{"formula": "Au₇Ni", "sg": "Fm-3m", "xc": "DFT-r2SCAN", "heat of formation [eV per atom]": 0.07}
{"formula": "Ti₂HfHg₃N₆", "sg": "C2/m", "xc": "DFT-HSE06", "heat of formation [eV per atom]": -0.53}
{"formula": "ZnBe₂Hg₂MgS₆", "sg": "Cm", "xc": "GW (G₀W₀@r²SCAN)", "calculated energy gap [eV]": 2.67}
{"formula": "Ru₃Ir", "sg": "P6₃/mmc", "xc": "r²SCAN+SOC", "remark": "doubtful", "N(E) within ~0.2 eV of E_F [states/eV per atom]": 0.847}
{"formula": "NbAlPbSrO₆", "sg": "F-43m", "xc": "DFT-PBEsol", "K_0 [GPa]": 183}
{"formula": "L12 Pt3Sn", "sg": "Pm-3m", "case": "+2% biaxial strain in the (001) plane", "xc": "DFT-HSE06", "average volume per atom [A^3/atom]": 16.4, "experimental value": "unstrained Pt3Sn (Pm-3m): volume = 16.00 Å³/atom (diffraction)"}
{"formula": "Mo₃TaTi₂", "sg": "Cmmm", "case": "+2% strain applied along the [100] axis", "xc": "HISS", "average volume per atom [A^3/atom]": 15.8}
{"formula": "Al₂InIr₃", "sg": "P4/mmm", "xc": "DFT-r2SCAN", "phonon-limited basal-plane resistivity at 300 K [μΩ-cm]": 5.003, "phonon resistivity ρ_ph parallel to c at T = 300 K [μΩ-cm]": 6.093, "electron-phonon interaction constant lambda": 0.193, "electron mean free path at 300 K [nm]": 36.72}
{"formula": "ordered K₂S₀.₅Se₀.₅", "sg": "C2/m", "xc": "rVV10", "remark": "doubtful", "orientationally averaged effective hole mass (harmonic average) [mₑ]": 1.040}
{"formula": "L21 FeCo₂Si", "xc": "DFT (LDA)", "remark": "without LO-TO splitting", "ω_max(Γ) [cm^-1]": 338}
{"formula": "GaAg₂Ce", "sg": "Fm-3m", "xc": "PBEsol+D3", "magnetic moment [μB per atom]": 0.12}
{"formula": "SiGe₄C", "sg": "P3m1", "xc": "DFT-HSE06", "remark": "without LO-TO splitting", "ω_max(Γ) [cm^-1]": 660}
{"formula": "Mg2Si2AsP3", "sg": "C2", "xc": "SCAN+rVV10", "orientationally averaged effective hole mass (harmonic average) [mₑ]": 0.343}
{"formula": "SrHfO3", "sg": "R-3", "case": "-1% biaxial strain in the (0001) plane", "xc": "DFT-r2SCAN", "strain along the (0001) plane normal [%]": 0.904}
{"formula": "SnAg₄Au", "sg": "C2/m", "xc": "MACE-MPA-0 (machine-learned potential)", "K_0 [GPa]": 76}
{"formula": "Pt₃AgCa₂", "sg": "R-3m", "xc": "HISS", "N(E) within ~0.2 eV of E_F [states/eV per atom]": 0.395}
{"formula": "ZnHg₂SeTe₂", "sg": "Cm", "xc": "DFT-PBEsol", "K_0 [GPa]": 48}
{"formula": "Al₅Nb₃", "sg": "Pmmm", "xc": "TM", "N(E) within ~0.2 eV of E_F [states/eV per atom]": 0.538}
{"formula": "MnCa₂O₃", "sg": "P-3m1", "xc": "DFT-HSE06", "K_0 [GPa]": 128}
{"formula": "Al4P2AsSb", "sg": "R3m", "xc": "DFT-r2SCAN", "average volume per atom [A^3/atom]": 23.2}
{"formula": "TiVSiC₃", "sg": "P3m1", "xc": "DFT-PBEsol", "average volume per atom [A^3/atom]": 11.4}
{"formula": "chromium diselenide", "sg": "Pa-3", "case": "using the CrS₂ cell parameters", "xc": "DFT-r2SCAN", "minimum optical phonon frequency ω_min at the Γ point (imaginary modes negative) [cm^-1]": 100.4}
{"formula": "baddeleyite-type titanium dioxide", "sg": "P2₁/c", "xc": "LDA+U", "average volume per atom [A^3/atom]": 9.5, "experimental value": "volume = 8.68 Å³/atom (diffraction)"}
{"formula": "Zn₂LiNaI₆", "sg": "Cm", "xc": "DFT-r2SCAN", "heat of formation [eV per atom]": -1.11}